When HfGeN2 (P4/mmm) is calculated with RPBE, the volume is 12.2 Å³ per atom.
We ran LDA on InSbTe3 (Immm) (at 2 GPa) and found that its volume is 29.0 Å³ per atom.
When Pb3ZrTi2O9 (Pm) is calculated with PBEsol, the volume is 13.2 Å³ per atom.
We ran PBEsol on Co6IrNi (P-6m2) and found that its volume is 10.9 Å³ per atom.
We ran r²SCAN+D4 on wurtzite InP (P63mc) and found that its volume is 25.5 Å³ per atom. Experiment gives InP (F-43m) a volume of 25.41 Å³/atom (diffraction).
When h-BN (P63/mmc) is calculated with optB88-vdW, the volume is 9.0 Å³ per atom. Experimentally, it has a volume of 9.04 Å³/atom (diffraction).
We ran PET-OMat-S (machine-learned potential) on SnPbSi4Ge6 (Pm) (-3% biaxial strain in the (010) plane) and found that its volume is 23.7 Å³ per atom.
We ran SevenNet-0 (machine-learned potential) on TaAl (P4/mmm) and found that its volume is 16.7 Å³ per atom.
We ran r²SCAN+D4 on alpha-cristobalite SiO2 (at 4 GPa) and found that its volume is 11.8 Å³ per atom. Experiment gives SiO2 (P41212) at ambient pressure a volume of 14.36 Å³/atom (301 K, diffraction).
When Si5C3 (Cm) (-2.4% biaxial strain in the (001) plane) is calculated with Tersoff (force field), the volume is 12.0 Å³ per atom.
When zinc-blende GaSb (F-43m) is calculated with PBE+D4, the volume is 29.0 Å³ per atom.
When Si7Ge (P-43m) (-2.4% biaxial strain in the (001) plane) is calculated with PET-MAD-S 1.6 (machine-learned potential), the volume is 19.9 Å³ per atom.
When Pb4Bi2O9 (P-3m1) is calculated with MACE-MPA-0 (machine-learned potential), the volume is 17.1 Å³ per atom.
We ran PET-OMAD-S (machine-learned potential) on Ge7Si3 (R3m) (-2% uniaxial strain along [11-20]) and found that its volume is 21.6 Å³ per atom.
When 21R-SiC (+1.6% biaxial strain in the (10-10) plane) is calculated with MEAM (force field), the volume is 10.6 Å³ per atom. In the lab, unstrained SiC (P3m1) shows a volume of 10.33 Å³/atom (diffraction).
When defect chalcopyrite CdGa2Se4 (I-4) (+1.5% biaxial strain in the (110) plane) is calculated with PET-OMat-S (machine-learned potential), the volume is 27.7 Å³ per atom. Experimentally, unstrained CdGa2Se4 (I-4) has a volume of 25.28 Å³/atom (diffraction).